Formula	Symmetry	Method	Remark	Result	experiment
Fe6Ge4Li	R-3m	PBEsol	-	average volume per atom 12 A^3/atom	volume = 13.13 Å³/atom (diffraction)
B20 GeRu	-	LDA	doubtful: the gap is so narrow that the bands may be crossed or inverted	theoretical VBM–CBM gap 0.1 eV	band gap = 0.15 eV (B20 cubic, ceramic, electrical resistivity)